Computed values

r²SCAN predicts that ThPtIn [No. 62] has an average volume per atom of 23.5 Å^3/atom.
r²SCAN gives CsLi2Bi [R-3m] an average volume per atom of 34.4 Å^3/atom.
r²SCAN predicts that LiCoRhSb [P4/nmm] has an average volume per atom of 13.6 Å^3/atom.
r²SCAN predicts that LuZrTaO6 [Pmn21] has an average volume per atom of 11.6 Å^3/atom.
GGA-PBE predicts that MgSn2F6 [C2/c] has an average volume per atom of 21.5 Å^3/atom.
GGA-PBE predicts that barium indate (Ba2In2O5) [No. 46] has an average volume per atom of 17.5 Å^3/atom. Experimentally, Ba2In2O5 (Ima2) has a volume of 16.97 Å³/atom (diffraction).
r²SCAN predicts that LaCo2Se2 [No. 139] has an average volume per atom of 17.9 Å^3/atom.
r2SCAN+D4 predicts that SbSe2I7 [No. 11] has an average volume per atom of 39.5 Å^3/atom.
GGA-PBE predicts that Ag2FeNbO6 [R3] has an average volume per atom of 12.7 Å^3/atom.
r²SCAN predicts that CrIr3B [P63/mmc] has an average volume per atom of 12.8 Å^3/atom.
r²SCAN gives Li2MgPd2Ge [No. 156] an average volume per atom of 14.8 Å^3/atom.
r²SCAN predicts that ScMoB4 [No. 166] has an average volume per atom of 9.5 Å^3/atom.
r2SCAN+U gives FeAlF5 [No. 71] an average volume per atom of 11.8 Å^3/atom. In experiments on FeAlF5 (Immm), the volume is 11.71 Å³/atom (diffraction).
r²SCAN predicts that hexagonal nickel selenide (no spin) has an average volume per atom of 15.2 Å^3/atom. As measured, NiSe (P63/mmc) has a volume of 15.55 Å³/atom (diffraction).
r2SCAN+rVV10 gives Y3O3ICl2 [C2/m] an average volume per atom of 20.9 Å^3/atom.
r2SCAN+rVV10 gives KMgBi [No. 129] an average volume per atom of 33.0 Å^3/atom.
r²SCAN predicts that barium samarium niobate (Ba2SmNbO6) [No. 225] has an average volume per atom of 15.7 Å^3/atom.
HSE predicts that Na2SrP4O12 [No. 5] has an average volume per atom of 15.6 Å^3/atom. Experimentally, Na2SrP4O12 (P4/nbm) has a volume of 12.74 Å³/atom (diffraction).
GGA-PBE gives NaMn3O6 [No. 8] an average volume per atom of 11.3 Å^3/atom.
r2SCAN+U gives KURuO6 [No. 216] an average volume per atom of 14.3 Å^3/atom.
r2SCAN+U gives FeF3 [Cmmm] an average volume per atom of 15.5 Å^3/atom. Measurements on FeF3 (R-3c) find a volume of 12.98 Å³/atom (diffraction).
r2SCAN+D4 gives octasulfur monoxide (S8O) [No. 8] an average volume per atom of 26.1 Å^3/atom. Measurements on S8O (Pca21) find a volume of 23.66 Å³/atom (diffraction).
GGA-PBE predicts that Cs9GdTe6 [No. 8] has an average volume per atom of 63.0 Å^3/atom.
r²SCAN predicts that Zr2SnGeTe2 [No. 129] has an average volume per atom of 23.2 Å^3/atom.
r²SCAN gives Ca2LaAl3Si3 [No. 189] an average volume per atom of 22.6 Å^3/atom.
r²SCAN predicts that Bi2NiHfO6 [No. 146] has an average volume per atom of 13.3 Å^3/atom.
r2SCAN+rVV10 gives Ca2BeCrN4 [I-4] an average volume per atom of 11.8 Å^3/atom.
r²SCAN gives Mn3Pd4Pb [No. 123] an average volume per atom of 16.0 Å^3/atom.
r²SCAN gives BaLaTa2N5 [No. 123] an average volume per atom of 14.8 Å^3/atom.
r2SCAN+U gives OsVF8 [No. 12] an average volume per atom of 14.6 Å^3/atom.
r²SCAN gives CaYbH4 [P21/m] an average volume per atom of 11.4 Å^3/atom.
r2SCAN+U+rVV10 predicts that Cs2CoCl6 [No. 225] has an average volume per atom of 28.0 Å^3/atom.